Hf4AlGeC2 (space group P-6m2, hexagonal) (with the lattice vectors of Ti4AlGeC2) was studied in PBE, where its mean density of states in a window of roughly ±0.2 eV centred on EF equals 0.332 states/eV per atom.

delta-tungsten mononitride (space group P-6m2, hexagonal) (uniaxially strained by +1.2% along [1-100]) was studied in PBE, where its atomic volume equals 10 Å³/atom. In experiments on unstrained WN (P-6m2), the volume is 10.23 Å³/atom (diffraction).

CuPbAlAs2 (space group Pmmm, orthorhombic) was studied in PET-OMat-S (machine-learned potential), where its formation enthalpy equals 0.2 eV/atom.

MnFeAs (space group P-62m, hexagonal) (+0.75% biaxial strain parallel to (10-10)) was studied in PBE, where its magnetic moment per atom equals 1.5 Bohr magnetons per atom.

Cu2SnO4 (space group Pbam, orthorhombic) was studied in MACE-MPA-0 (machine-learned potential), where its atomic volume equals 11 Å³/atom.

Within PBEsol, Sb2FeGaO6 (space group R3) (-3% biaxial strain in the (0001) plane, other dimensions held) (remark: doubtful: the k-points may have missed a band edge, or a crossing of bands) is found to have a direction-averaged hole mass mh (harmonic mean) of 2.388 m₀.

antifluorite lithium selenide was studied in GW (G0W0 from PBE), where its computed Eg^dir equals 5.010 eV.

Sc2GeSiO7 (space group Cm, monoclinic) was studied in SevenNet-0 (machine-learned potential) (remark: without LO-TO splitting), where its ω_max(Γ) equals 1040 1/cm.

Within MACE-MPA-0+D3(BJ) (machine-learned potential), LaAlO3 (space group I4/mcm) is found to have an energy relative to the Cmcm phase of -65.91 meV atom⁻¹.

Within PBE, CoAlO3 (space group R-3, rhombohedral) (P = 6 GPa) is found to have a me* of 1.78 m₀.

Ni3Sn2Bi2 (space group Cm, monoclinic) (uniaxially strained by +1% along [100]) was studied in SevenNet-0 (machine-learned potential), where its strain energy equals 0.322 meV atom⁻¹ and its uniaxial normal stress (compression negative) equals 0.492 GPa.

A 2D sheet of ZrSSe (with the lattice vectors of SnSSe) was studied in r2SCAN, where its ionisation energy equals 6.3 eV.

Within PBEsol, ScGa2B3N6 (space group Cm) (remark: without LO-TO splitting) is found to have an ω_max(Γ) of 1059 1/cm.

Within PET-OMat-S (machine-learned potential), wolframite-type nickel(II) tungstate (uniaxially strained by -3.6% along [001]) is found to have a strain energy of 10.22 meV atom⁻¹ and a uniaxial normal stress (compression negative) of -8.019 GPa.

Within PBE, ordered In0.5Ga1.5O3 (space group Cm, monoclinic) (+2.4% biaxial strain parallel to (100)) is found to have a strain energy of 5.900 meV atom⁻¹ and a half-trace of the in-plane stress tensor (compression negative) of 3.252 GPa.

Within rev-vdW-DF2, NaRbAu2 (space group Fm-3m) is found to have a mean density of states in a window of roughly ±0.2 eV centred on EF of 0.078 states/eV per atom, a stiffness matrix element C11 of 28.76 GPa, a stiffness matrix element C12 of 15.45 GPa and a stiffness matrix element C44 of -5.06 GPa.